* LiRh6Si4 in P-6m2: DFT-PBEsol resistivity ρ at 300 K 31.7 μΩ cm
* SnAg2BaO4 in No. 23: DFT-r2SCAN (remark: doubtful: the gap is so narrow that the bands may be crossed or inverted) calculated minimum direct band gap 1.429 eV
* Rh5Mg in No. 189, +2% biaxial strain in the (0001) plane: DFT-r2SCAN DOS near EF (about ±0.2 eV) 1.168 states/eV per atom, elastic strain energy 12.81 meV/atom, average in-plane stress (σxx + σyy)/2 (tensile > 0) 6.986 GPa
* 2H-SiC in P63mc, +2.4% shear strain between [11-20] and [1-100]: GFN1-xTB (tight binding) (remark: without LO-TO splitting) highest optical phonon frequency at Γ 713 cm⁻¹; vs expt.: unstrained SiC (3-layer polytype, F-43m): highest zone-centre phonon = 795 cm⁻¹ (Raman)